Simulation summary

| Crystal | Symmetry | System | experimental value | Functional | Remark | Result |
|---|---|---|---|---|---|---|
| Zr2TiCo3Cu6 | Cmmm | - | - | GGA-PBEsol | - | enthalpy of formation -0.18 eV/atom |
| orthorhombic In2O3 | Cmc21, #36 | (001) in-plane biaxial strain of +3% | unstrained In2O3 (Ia-3): optical gap 3.7 eV | LDA | - | calculated bandgap energy 0.91 eV |
| tetragonal Al2NiRu | P4/mmm, #123 | - | - | HSE | without LO-TO splitting | maximum zone-center phonon frequency (no LO-TO splitting) 408 1/cm |
| In3Ga2P2As3 | Imm2 | -3.6% biaxial strain in the (010) plane, other dimensions held | - | GGA-PBEsol | - | calculated Eg^dir 0.403 eV |
| Ti4W5 | I4/mmm | +2.4% uniaxial strain along [100] | - | HSE | - | cell volume per atom 16.2 A^3/atom |
| monoclinic Ag6Pd2Cr | C2/m, #12 | - | - | GGA-PBEsol | - | cell volume per atom 15.9 A^3/atom |
| wurtzite ZnSe | - | - | volume 22.39 Å³/atom (diffraction) | r²SCAN | - | cell volume per atom 22.8 A^3/atom |
| orthorhombic Cd2SnSTe2 | Imm2, #44 | - | - | r²SCAN | - | electronic density of states near the Fermi level (within about 0.2 eV) 0.172 states/eV per atom |
| hexagonal AuZrMg | P-62m, #189 | - | - | HSE | - | calculated bandgap energy 0.00 eV |
| monoclinic C2Br6Zn | P21/c, #14 | P = 2 GPa | - | r2SCAN+D3(BJ) | - | cell volume per atom 25.3 A^3/atom |
| rhombohedral Hg3BeS2Te2 | R3m, #160 | fixed BeCd3S2Te2 cell | - | GGA-PBEsol | - | mean nearest-neighbour distance 2.428 Å; average distance from the Hg site to its 4 nearest neighbors 2.638 Å |
| C2H5NO2 | P21 | at 4 GPa | - | PBEsol+D3(BJ) | doubtful: it includes the strain energy of another functional's geometry | ΔH relative to P31 -2.71 meV atom⁻¹ |